CHGNet 0.3.0 (machine-learned potential) predicts that 3C-carborundum (F-43m) (-1% biaxial strain in the (111) plane) has a V/N of 10.4 Å3/atom. Measurements on unstrained SiC (F-43m) find a volume of 10.35 Å³/atom (diffraction). AM05 predicts that B2 CdAu has a V/N of 18.3 Å3/atom. In the lab, CdAu (Pm-3m) shows a volume of 18.30 Å³/atom (diffraction). SevenNet-0 (machine-learned potential) gives hcp elemental tin (P63/mmc) a V/N of 28.0 Å3/atom. Measurements on Sn (I41/amd) find a volume of 27.05 Å³/atom (diffraction). MACE-MPA-0 (machine-learned potential) gives TiRuO4 (titanium ruthenium oxide) (P21/c) (at 10 GPa) a V/N of 9.6 Å3/atom. PBE+D3(BJ) predicts that InSbNP (P3m1) (+2% biaxial strain in the (0001) plane) has a V/N of 23.1 Å3/atom. PET-OMAD-S (machine-learned potential) predicts that Ba2CaNb3O9 (barium calcium niobium oxide) (Cmmm) (-1% uniaxial strain along [100]) has a V/N of 13.2 Å3/atom. CHGNet 0.3.0+D3(BJ) (machine-learned potential) predicts that Cd4ZnTe5 (Imm2) has a V/N of 33.2 Å3/atom. DFT-PBEsol gives MoPd2NiGe2 (P-4m2) (-0.8% biaxial strain in the (100) plane) a V/N of 14.5 Å3/atom. DFT (LDA) predicts that 3R-molybdenum(IV) selenide (R3m) (-2% biaxial strain in the (0001) plane) has a V/N of 18.9 Å3/atom. r2SCAN+SOC predicts that InGaAsSb (R3m) has a V/N of 28.7 Å3/atom. DFT-PBE predicts that the Ag-In compound Ag2In (P63/mmc) (at 2.5 GPa) has a V/N of 19.2 Å3/atom. DFT-PBEsol predicts that NbW3C2N2 (Pmm2) (+1% biaxial strain in the (001) plane) has a V/N of 10.5 Å3/atom. DFT-PBEsol predicts that Li4AgF5 (lithium silver fluoride) (I4/mmm) has a V/N of 10.5 Å3/atom. PET-OMAD-S (machine-learned potential) predicts that Ta2HfC3 (tantalum hafnium carbide) (Immm) has a V/N of 11.3 Å3/atom. DFT-r2SCAN gives the Ca-In compound Ca3In (Fm-3m) (+1% biaxial strain in the (001) plane) a V/N of 32.9 Å3/atom. DFT-PBEsol gives copper zinc tin selenide (Cu2ZnSnSe4) (I-42m) (+0.75% biaxial strain in the (100) plane) a V/N of 22.8 Å3/atom. In the lab, unstrained Cu2ZnSnSe4 (I-42m) shows a volume of 22.93 Å³/atom (diffraction). CHGNet 0.3.0 (machine-learned potential) gives GeSi2 (P3m1) a V/N of 21.5 Å3/atom. DFT-PBEsol predicts that LaMnPS (P4/nmm) has a V/N of 17.9 Å3/atom. DFT-r2SCAN predicts that L12 TiNi3 (Pm-3m) has a V/N of 11.4 Å3/atom. As measured, TiNi3 (P63/mmc) has a volume of 11.67 Å³/atom (diffraction). MACE-MPA-0 (machine-learned potential) gives orthorhombic tridymite (silicon(IV) oxide) (C2221) (+1.5% biaxial strain in the (001) plane) a V/N of 16.3 Å3/atom. Measurements on unstrained SiO2 (C2221) find a volume of 15.08 Å³/atom (diffraction). DFT-PBE gives Sr2AlSbO6 (Fm-3m) a V/N of 12.1 Å3/atom. PET-MAD-S 1.6 (machine-learned potential) gives cubic niobium-three-tin (at 6 GPa) a V/N of 18.0 Å3/atom. In experiments on Nb3Sn (Pm-3n) at ambient pressure, the volume is 18.49 Å³/atom (diffraction). PET-OMat-S (machine-learned potential) gives TaAs (I41md) a V/N of 17.6 Å3/atom. DFT-PBEsol gives YLaAl2O6 (P-3m1) a V/N of 12.5 Å3/atom. DFT-PBEsol gives Ga2AlP2Sb (P3m1) a V/N of 23.1 Å3/atom. DFT-PBEsol gives RuCo2NiSi8 (ruthenium cobalt nickel silicide) (C2/m) (+2% biaxial strain in the (100) plane) a V/N of 13.4 Å3/atom. DFT-PBE predicts that MgGeO2 (Amm2) has a V/N of 13.0 Å3/atom. GFN1-xTB (tight binding) predicts that wurtzite GaP (P63mc) has a V/N of 22.5 Å3/atom. Measurements on GaP (F-43m) find a volume of 20.24 Å³/atom (diffraction). PET-OMat-S (machine-learned potential) gives SiIn (I-4m2) (at 2 GPa) a V/N of 20.9 Å3/atom. DFT-PBE gives Co2Pt3PdNi2 (Pmm2) (-3% biaxial strain in the (100) plane) a V/N of 13.1 Å3/atom. DFT-PBEsol predicts that Cu2FeSiTe4 (Fmm2) (+0.8% biaxial strain in the (001) plane) has a V/N of 25.5 Å3/atom. GFN1-xTB (tight binding) predicts that ordered Si0.5Ge0.5 (Cm) (+1.2% biaxial strain in the (001) plane) has a V/N of 23.4 Å3/atom.